Simulation summary

With r²SCAN+U+rVV10, we obtain for Na3Ni2TaO6 [C2/m] (remark: the magnetic order is undecided) a largest local moment of 1.69 μB, a spontaneous magnetization of 0.37 T and an energy gain of the FM state over the most stable alternative spin configuration of 0.0 meV per magnetic atom.
Calculations on trigonal InBi8Se12 [P-3m1] with r²SCAN+rVV10 yield a net magnetic moment μ of 0.00 μB/atom.
Calculations on monoclinic Ni4Bi7AsO24 [P2/c] with r²SCAN+U yield a G of 69 GPa and an elastic modulus (E) of 180 GPa.
Calculations on the (11-20) surface of γ-InSe [R3m] with DFT (r2SCAN) yield a surface energy of 0.62 J/m².
With LAK, we obtain for Si3P4 [I-42m] a mean atomic volume of 19.6 Å^3/atom.
With DFT (r2SCAN), we obtain for NbCr4N [P4/nmm] a net magnetic moment μ of 0.00 μB/atom.
Calculations on SrY2PO2N3 [Fmm2] with DFT (r2SCAN) yield a net magnetic moment μ of 0.00 μB/atom.
As measured, MnCe2N3 (Immm) has a volume of 13.41 Å³/atom (diffraction). Calculations on orthorhombic MnCe2N3 [Immm] with DFT (PBEsol) yield a mean atomic volume of 13.0 Å^3/atom.
With hybrid DFT (HSE06), we obtain for a neutral O vacancy in Cs4BeGa3Ti3O12(AsO4) [P1] (O-rich) a ΔE_f of 1.34 eV.
With r²SCAN+rVV10, we obtain for a (20-21) slab of trigonal AgNdCl4 [P3] a surface energy of 0.51 J/m².
With DFT (r2SCAN), we obtain for Ag4Au4As [I4/mmm] a mean atomic volume of 17.6 Å^3/atom.
With hybrid DFT (HSE06), we obtain for trigonal MgCuSr3P2F3 [P-3m1] a computed bandgap energy of 1.12 eV.